{"compound": "CaMg5AlGa", "space_group": "C2/c", "method": "LDA", "V/N [Å^3/atom]": 22.8}
{"compound": "C₂₂H₁₂N₂O₂S", "space_group": "#2", "system": "at p = 0.5 GPa", "method": "r2SCAN+D3(BJ)", "remark": "doubtful: the cell isn't fully relaxed", "V/N [Å^3/atom]": 9.5, "measured": "C22H12N2O2S (P-1) at ambient pressure: volume = 10.21 Å³/atom (173 K, diffraction)"}
{"compound": "cassiterite (SnO₂)", "system": "(100) in-plane biaxial strain of +3%", "method": "HSE", "V/N [Å^3/atom]": 12.3, "measured": "unstrained SnO2 (P42/mnm): volume = 11.91 Å³/atom (diffraction)"}
{"compound": "cubic perovskite PbSnO₃", "space_group": "#221", "method": "MACE-MPA-0 (machine-learned potential)", "V/N [Å^3/atom]": 14.0, "measured": "PbSnO3 (Fd-3m): volume = 15.39 Å³/atom (diffraction)"}
{"compound": "WIrO4", "space_group": "Cmmm", "system": "-1% biaxial strain in the (100) plane", "method": "LDA", "V/N [Å^3/atom]": 10.5}
{"compound": "Nb₂GaC", "space_group": "#166", "method": "GGA-PBEsol", "V/N [Å^3/atom]": 14.3}
{"compound": "white tin (Sn)", "system": "[001] axis strained uniaxially by +1.2%", "method": "r²SCAN", "V/N [Å^3/atom]": 27.8, "measured": "unstrained Sn (I41/amd): volume = 27.06 Å³/atom (298 K, diffraction)"}
{"compound": "ordered Fe₃Ga₀.₅Al₀.₅", "space_group": "#123", "method": "HSE12s", "V/N [Å^3/atom]": 13.4}
{"compound": "Hf₂Mn₄Al₃", "space_group": "#164", "system": "FM spin arrangement", "method": "GGA-PBEsol", "V/N [Å^3/atom]": 13.8}
{"compound": "Ag6SbPSe6", "space_group": "R3", "method": "GGA-PBEsol", "V/N [Å^3/atom]": 23.1}
{"compound": "YRu₄Si₆", "space_group": "#121", "system": "[110] axis strained uniaxially by -4.5%", "method": "r²SCAN", "V/N [Å^3/atom]": 15.8}
{"compound": "Li₄SnSiS₆", "space_group": "#1", "system": "[100] axis strained uniaxially by +4.5%", "method": "r²SCAN", "V/N [Å^3/atom]": 21.1}
{"compound": "MnAl₂TiO₆", "space_group": "#146", "system": "(0001) in-plane biaxial strain of -1%", "method": "r2SCAN+rVV10", "remark": "not the ground state", "V/N [Å^3/atom]": 9.3}
{"compound": "Cu₂SiSe₃", "space_group": "#9", "method": "PET-OMAD-S (machine-learned potential)", "V/N [Å^3/atom]": 20.3}
{"compound": "Ti4VIn3", "space_group": "I4/mmm", "system": "+1% uniaxial strain along [100]", "method": "PET-OMAD-S (machine-learned potential)", "V/N [Å^3/atom]": 17.5}
{"compound": "Ga₂Te₂S₃", "space_group": "#12", "method": "MACE-MPA-0+D3(BJ) (machine-learned potential)", "V/N [Å^3/atom]": 26.4}
{"compound": "Ba₂SnGeO₆", "space_group": "#123", "method": "r2SCAN+rVV10", "V/N [Å^3/atom]": 13.0}
{"compound": "Ni₂Al", "space_group": "#62", "method": "PET-OMat-S (machine-learned potential)", "V/N [Å^3/atom]": 11.5}
{"compound": "BaMn2NP", "space_group": "Cmcm", "system": "at 10 GPa", "method": "GGA-PBEsol", "remark": "not the ground state", "V/N [Å^3/atom]": 13.6}
{"compound": "Sc₅Fe₄Cu", "space_group": "#123", "method": "GGA-PBEsol", "V/N [Å^3/atom]": 15.1}
{"compound": "In8N3As4P", "space_group": "P3m1", "method": "PET-OMAD-S (machine-learned potential)", "V/N [Å^3/atom]": 22.7}
{"compound": "Rh₄Pt₆Ni₂CuAu₃", "space_group": "#1", "method": "MACE-MPA-0 (machine-learned potential)", "V/N [Å^3/atom]": 15.0}
{"compound": "Hf₂V₃Rh", "space_group": "#166", "system": "(0001) in-plane biaxial strain of +1%", "method": "GGA-PBEsol", "V/N [Å^3/atom]": 15.9}
{"compound": "Ti6Co5Fe", "space_group": "Immm", "method": "r²SCAN", "V/N [Å^3/atom]": 13.3}